{"formula": "wurtzite ZnS", "sg": "P63mc", "xc": "GLLB-SC", "harmonic average of the effective mass of holes over crystal directions [mₑ]": 0.447, "observed": "hole mass 1.4 m_e (along c, top)"}
{"formula": "Pb2ZnSeTe2", "sg": "P3m1", "xc": "optB88-vdW", "harmonic average of the effective mass of holes over crystal directions [mₑ]": 0.553}